| compound | symmetry | theory | result | experimental value |
|---|---|---|---|---|
| tetragonal CsKEu₂Sb₂ | P4mm | r2SCAN+rVV10 | total magnetic moment per atom 2.3 μB/atom | - |
| YPd4In2Ga | R-3m | DFT (r2SCAN) | dNN(Pd–Ga) 2.49 Å; dNN(Pd–In) 2.73 Å; dNN(Y–Pd) 2.99 Å | - |
| monoclinic Sr₃Mg₇Pd₄ | C2/m | DFT (r2SCAN) | heat of formation -0.5 eV atom⁻¹ | - |
| hexagonal Tm₂Co₁₂P₇ | P6̄ | DFT (r2SCAN) | volume per atom 12 Å^3/atom | - |
| tetragonal K₃MnCl₇ | P4/mbm | r2SCAN+U+rVV10 | largest on-site spin moment (sphere-integrated) 3.14 μB; energy by which the best altermagnetic configuration is favored over the best non-altermagnetic one -15 meV per magnetic atom | - |
| rhombohedral potassium stannate trihydrate | R3̄ | DFT (r2SCAN) | energy above hull (E_hull) 0.0 meV/atom; cohesive energy Ec 3.85 eV atom⁻¹; density 3.18 g/cm^3; spin-orbit-corrected formation energy per atom -1.450 eV atom⁻¹ | density = 3.2 g/cm³ (trigonal) |
| tetragonal CaLa₂S₂F₄ | I4/mmm | DFT (r2SCAN) | F 2p PDOS per atom integrated over occupied states 5.6; centroid of the occupied F 2p PDOS (E_VBM = 0) -4.91 eV | - |
| monoclinic Zr₂Pt₂SnGe | Pm | DFT (r2SCAN) | average Bader volume per Zr atom 14.4 Å^3; average Bader volume per Pt atom 26.0 Å^3; average Bader volume per Sn atom 22.7 Å^3; average Bader volume per Ge atom 20.2 Å^3 | - |
| cubic MgSc₆S₈ | Fm3̄m | DFT (r2SCAN) | Sc 3d PDOS per atom integrated over occupied states 1.9; S 3p PDOS per atom integrated over occupied states 4.9; band center ε_3p − EF of occupied S states -4.95 eV | - |
| Rb3Mn2Cl2F5 | I4/mmm | r2SCAN+U | in-plane (ab) hole effective mass 20 m₀; mh* (∥ c) 9.7 m₀ | - |
| tetragonal Ca₄Sb₂S | I4/mmm | r2SCAN+rVV10 | electron density-of-states effective mass 0.41 m₀; Nc at 300 K 6.6e+18 cm^-3; energy separation between the two lowest conduction bands 0.08 eV; effective mass of holes 0.43 m₀; hole density-of-states effective mass 0.52 m₀; effective DOS Nv (T = 300 K) 9.4e+18 cm^-3 | - |
| tetragonal Ti₂TaIr | P4₂/mmc | DFT (r2SCAN) | 11 component of the elastic stiffness tensor in Voigt notation 351 GPa; 12 component of the elastic stiffness tensor in Voigt notation 116 GPa; 13 component of the elastic stiffness tensor in Voigt notation 130 GPa; 33 component of the elastic stiffness tensor in Voigt notation 390 GPa; 44 component of the elastic stiffness tensor in Voigt notation 64.7 GPa; 66 component of the elastic stiffness tensor in Voigt notation 59.7 GPa | - |
| trigonal Pu₂AsON | P3m1 | DFT (r2SCAN) | site-resolved magnetic moment (As) -0.33 μB; site-resolved magnetic moment (O) -0.07 μB; site-resolved magnetic moment (N) -0.29 μB | - |
| trigonal AlRhIrO₆ | P3̄1c | DFT (r2SCAN) | dNN(Al–O) 1.88 Å; dNN(Ir–O) 1.95 Å; dNN(Rh–O) 2.01 Å | - |
| monoclinic Ca₃MgZn₃ | P2₁/m | DFT (r2SCAN) | color coordinate L* 88; CIE a* -1; CIE b* 5; CIE 1976 a,b chroma 5 | - |
| Ti4AsN2 | Cmcm | DFT (r2SCAN) | C_abs/V of a small sphere in water (400–700 nm) 18 μm²/μm³; C_abs/V of a small sphere in water (700–1350 nm) 4.6 μm²/μm³ | - |
| orthorhombic Ba₄AgZn₃ | Pmm2 | DFT (r2SCAN) | C_abs/V of a small sphere in water (400–700 nm) 35 μm²/μm³; C_abs/V of a small sphere in water (700–1350 nm) 6.3 μm²/μm³ | - |
| triclinic Tl₂Hg₂NiCl₈ | P1̄ | hybrid DFT (HSE06) | calculated minimum direct energy gap 3.22 eV; calculated Eg^SOC 3.22 eV | - |
| orthorhombic Mg₂Rh₃Al | Cmmm | DFT (r2SCAN) | C_abs/V of a small sphere in water (400–700 nm) 22 μm²/μm³; C_abs/V of a small sphere in water (700–1350 nm) 7.0 μm²/μm³ | - |
| monoclinic Pt₃GaSi₂ | P2₁/m | DFT (r2SCAN) | intraband plasma frequency 4.02 eV; rms electron group velocity at EF 6.59 ×10⁵ m/s; product of resistivity and mean free path 21.3 ×10⁻¹⁶ Ω m²; ωp,min 3.34 eV; highest plasma frequency ωp in any direction 4.78 eV; resistivity × MFP along the best axis 16.3 ×10⁻¹⁶ Ω m² | - |
| trigonal LiPbYF₆ | P3̄1c | DFT (r2SCAN) | Eg (r2SCAN, no SOC) 5.86 eV | - |
| hexagonal La₃CoIn | P6₃/mmc | DFT (r2SCAN) | Vzz(La) 4.32 ×10²¹ V/m²; lanthanum electric field gradient (EFG) asymmetry parameter 0.40; La quadrupolar coupling constant CQ (absolute value) 21.5 MHz; position of the highest-frequency peak in the lanthanum NQR spectrum 4.54 MHz; Vzz(Co) -4.86 ×10²¹ V/m²; cobalt electric field gradient (EFG) asymmetry parameter 0.00 | - |
| monoclinic cesium niobate | P2₁/c | DFT (r2SCAN) | heat of formation -2.7 eV atom⁻¹ | - |
| monoclinic KV₅Se₈ | Cm | DFT (r2SCAN) | energy above hull (E_hull) 0.0 meV/atom; cohesive energy Ec 4.25 eV atom⁻¹; density 5.14 g/cm^3 | - |
| orthorhombic Cs₃(O₂)₂ | Fdd2 | r2SCAN+rVV10 | total magnetic moment per atom 0.1 μB/atom | - |
| monoclinic ScMg₃Ag | C2/m | DFT (r2SCAN) | Vzz(Sc) -1.31 ×10²¹ V/m²; scandium electric field gradient (EFG) asymmetry parameter 0.92; Sc quadrupolar coupling constant CQ (absolute value) 6.97 MHz; position of the highest-frequency peak in the scandium NQR spectrum 1.36 MHz; Vzz(Ag) 2.28 ×10²¹ V/m²; silver electric field gradient (EFG) asymmetry parameter 0.93 | - |
| cubic LiTiCoH₆ | F4̄3m | DFT (r2SCAN) | dNN(Co–H) 1.55 Å; dNN(Li–H) 2.20 Å; dNN(Ti–H) 2.20 Å | - |
| monoclinic Na₃CeV₂Se₆ | C2/m | DFT (r2SCAN) | dNN(V–Se) 2.64 Å; dNN(Ce–Se) 2.86 Å; dNN(Na–Se) 2.87 Å | - |
| tetragonal LaTa₂Ru₂ | I4/mmm | DFT (r2SCAN) | color coordinate L* 77; CIE a* 0.00; CIE b* 1; CIE 1976 a,b chroma 1 | - |
| monoclinic Rb₃H₃P₂O₈ | C2/m | hybrid DFT (HSE06) | calculated minimum direct energy gap 6.97 eV; calculated Eg^SOC 6.92 eV | - |
| rhombohedral La₆IrO₁₂ | R3̄ | r2SCAN shifted to the HSE06 gap | static refractive index n(0) 2.18; ion-clamped dielectric constant 4.76; refractive index at 589 nm 2.35; double refraction at long wavelengths 0.053; Δn(589 nm) 0.058; lowest photon energy with direct absorption coefficient α_dir ≥ 1 μm⁻¹ 2.38 eV | - |
| TeO2 | P-1 | DFT (r2SCAN) | volume per atom 16 Å^3/atom | TeO2 (P41212): volume = 14.66 Å³/atom (diffraction) |